First-principles data

| compound | symmetry | system | measured | theory | remark | V/N [Å³/atom] |
|---|---|---|---|---|---|---|
| monoclinic Ge3 Ni4 Si1 | Pm, no. 6 | -0.8% biaxial strain in the (100) plane | - | DFT-LDA | - | 12 |
| orthorhombic Ga1 In1 Se2 | I222, no. 23 | +2% biaxial strain in the (001) plane | - | PET-MAD-S 1.6 (machine-learned potential) | - | 27 |
| orthorhombic Mo1 O12 W3 | Pmm2, no. 25 | +1.6% uniaxial strain along [010] | - | PET-OMAD-S (machine-learned potential) | - | 14 |
| delta-TiCu | - | - | volume 14.08 Å³/atom (diffraction) | GGA-PBEsol | - | 14 |
| rhombohedral In1 N2 Sc1 | R3̄m, no. 166 | - | - | DFT-LDA | - | 12 |
| orthorhombic As1 Mg3 P1 | Cmme, no. 67 | -1% biaxial strain in the (100) plane | - | GGA-PBE | - | 23 |
| orthorhombic Cl4 Mn1 Na2 | Pbam, no. 55 | -3% uniaxial strain along [001] | unstrained Cl4 Mn1 Na2 (Pbam): volume 22.66 Å³/atom (diffraction) | GGA-PBE | - | 23 |
| hcp Ru | - | +0.5% biaxial strain in the (0001) plane | unstrained Ru (P63/mmc): volume 13.57 Å³/atom (diffraction) | EAM (force field) | - | 14 |
| cubic Eu1 Te1 | Fm3̄m, no. 225 | -1% uniaxial strain along [111] | unstrained Eu1 Te1 (Fm-3m): volume 35.68 Å³/atom (diffraction) | GGA-PBEsol | - | 32 |
| TiMnO4 | Pmn21 | - | - | GGA-PBEsol | not the ground state | 11 |
| Cs2YAsSe | P-6m2 | +1% biaxial strain in the (0001) plane | - | SevenNet-l3i5+D3(BJ) (machine-learned potential) | - | 45 |
| CrN | P-6m2 | -1.2% biaxial strain in the (11-20) plane | unstrained CrN (Fm-3m): volume 8.92 Å³/atom (diffraction) | PET-OMAD-S (machine-learned potential) | - | 8 |